Computed values

SevenNet-0 (machine-learned potential) run on Cd2MgC3N6 [C2/m], (010) surface plane, 5.2 Å film finished: surface energy γ = 0.40 J m⁻²
LAK run on WSiC2 [P3m1], Ta-on-W substitution (site 1 of 2), 1 in 8 (remark: doubtful: it includes the strain energy of another functional's geometry) finished: substitutional energy = -1.15 eV
GGA-PBE run on Ta2Si [I4/mcm], (101) surface plane, 5.8 Å film finished: work function Φ = 3.63 eV
r2SCAN+rVV10 run on ordered Sn0.5Ge0.5O [P4/nmm], neutral H interstitial, under -0.75% of biaxial strain in the (001) plane, 32-atom cell finished: calculated largest energy gap near the Fermi level = 0.978 eV, calculated occupied-unoccupied gap = 0.000 eV
revTPSS run on zincblende InP [F-43m], (110) surface plane, 6.3 Å film finished: calculated minimum direct energy gap = 1.165 eV [observed: bulk InP (F-43m): band gap 1.29 eV (298 K)]
PBE+D3(BJ) run on 3R-MoS2 [R3m], sheet, 1 layer finished: cleavage energy = 0.53 J m⁻²
GGA-PBE run on CrCTe [Pmn21], (100) surface, 8.5 Å film finished: surface energy γ = 0.37 J m⁻²
HSE03 run on ordered Zr0.5Ti0.5O2 [Pmn21], (100) surface plane, 3.9 Å film finished: E_vac − E_VBM = 8.51 eV
GGA-PBE run on Al4Cu2Ni [R3m], neutral antisite Ni on the Al sublattice (site 2 of 4), 28-atom cell finished: largest displacement of a host atom = 0.105 angstrom
GGA-PBE run on ordered Ga0.25Al0.75As0.5Sb0.25P0.25 [Pm], Cd-on-Ga substitution, 1 in 4 finished: substitutional energy = 0.89 eV
GGA-PBEsol run on W3Ge2Si4 [C2/m], (100) surface plane, 17.9 Å film finished: surface energy γ = 2.68 J m⁻²
r²SCAN run on Al3Ni2Ru [Cmmm], (100) surface plane, 8.1 Å film finished: mean NN distance = 2.465 angstrom, film thickness (nucleus to nucleus) = 6.255 angstrom, min. internuclear distance = 2.421 angstrom
PBE0@PBE run on AgP2BiSe6 [R-3], sheet, 2 layers (remark: doubtful: the k-mesh, or the interpolation on it, may be too coarse) finished: calculated minimum direct energy gap = 3.030 eV [observed: bulk AgP2BiSe6 (R-3): smallest direct gap 1.67 eV (20 K, micro-thermoreflectance)]
GGA-PBE run on rutile-type IrO2, (001) surface plane, 6.4 Å film finished: surface energy γ = 2.21 J m⁻²
PBE+D3(BJ) run on MoAs2 [I4/mmm], neutral H interstitial, 27-atom cell finished: largest displacement of a host atom = 0.063 angstrom
PBE+D3 run on Ga4In2SeS5, 2D sheet (remark: doubtful) finished: EA = 3.90 eV
r²SCAN run on Tl3NSeS2 [Cm] finished: conduction-band effective mass = 0.55 mₑ
LDA run on zincblende AlP, neutral antisite P on the Al sublattice, 54-atom cell, P-rich (remark: doubtful: it includes the strain energy of another functional's geometry) finished: ΔEf = 1.68 eV
SevenNet-0 (machine-learned potential) run on Ga2Li2S3O [Pc] finished: transverse sound velocity vt of the polycrystalline aggregate = 2.635 km/s, elastic-constant Debye temperature TD = 333.4 K
GGA-PBE run on ordered Si0.5Ge0.5 [P3m1] finished: calculated largest energy gap near the Fermi level = 0.392 eV, calculated occupied-unoccupied gap = 0.392 eV [observed: Si0.5Ge0.5 (alloy, amorphous): optical gap 1.43 eV (film, hydrogenated a-Si,Ge:H, about 50 at.% Ge, magnetron sputtered, Tauc plot)]
GGA-PBE run on Pb4S3O, 2D sheet finished: mean NN distance = 2.615 angstrom, thickness d from the bottommost to the topmost atom = 2.417 angstrom, lattice parameter a = 6.876 angstrom, average bond length from O to its 4 closest atoms = 2.510 angstrom, average bond length from S to its 4 closest atoms = 2.791 angstrom
r²SCAN run on ZrBe5 [P6/mmm], neutral Zr vacancy, 54-atom cell finished: average outward relaxation of the first-neighbor shell around the defect = -0.030 angstrom, largest displacement of a host atom = 0.236 angstrom
GGA-PBEsol run on Sn2InPd [P-3m1] finished: V/N = 23.7 Å³/atom
BLYP run on Cu2NiPt [Cm], (010) surface plane, 6.6 Å film finished: electronic DOS in a window of about ±0.2 eV centered on the Fermi energy = 0.918 states/eV per atom, spin polarization near the Fermi level = -43.27 %, max. atomic spin moment ms = 0.576 Bohr magnetons